Simulation summary

## AlInN2 in R-3m, +0.75% uniaxial strain along [0001]
HSE06@PBE results
theoretical Eg^dir: 3.653 eV
experimental value: Al0.5In0.5N (alloy, wurtzite, P63mc): optical gap 2.56 eV (film, sputtered on sapphire, degenerate n-type 10^20-10^21 cm-3, Burstein-Moss shifted)

## ScPb2SbO6 in P4/mmm
SCAN results
theoretical Eg^dir: 2.583 eV

## baddeleyite-type HfO2
WC results
theoretical Eg^dir: 4.038 eV
experimental value: smallest direct gap 5.61 eV (monoclinic, powder, 300 K, diffuse reflectance)

## AlLaO3 in I4/mcm, #140
HSE06 results
theoretical Eg^dir: 5.079 eV
experimental value: AlLaO3 (perovskite, R-3c): band gap 5.6 eV

## Cd3S5SeZn3 in P3m1, #156
PBEsol+D3 results
theoretical Eg^dir: 1.116 eV

## ClI3Na4 in Pm-3m, #221
LAK results
theoretical Eg^dir: 4.573 eV

## Al3As2InP2 in Pmm2, #25
PBEsol results
theoretical Eg^dir: 1.262 eV

## AlO3Y in Cc, #9
BLYP results
theoretical Eg^dir: 3.760 eV

## CaCu2O4 in I41/a, -3% biaxial strain in the (001) plane
BLYP+D3 results
theoretical Eg^dir: 0.794 eV

## Cd2Mg6S5Se3 in P3m1, #156, +3% equibiaxial strain in (0001)
PBE0@PBE results
theoretical Eg^dir: 3.056 eV

## GaInO3 in R32, #155
RPBE results
theoretical Eg^dir: 1.964 eV
experimental value: GaInO3 (β-Ga2O3 type, C2/m): band gap 3.3 eV (approximate)

## Rb2K3Cl5 in C2/m
optB88-vdW results
theoretical Eg^dir: 5.279 eV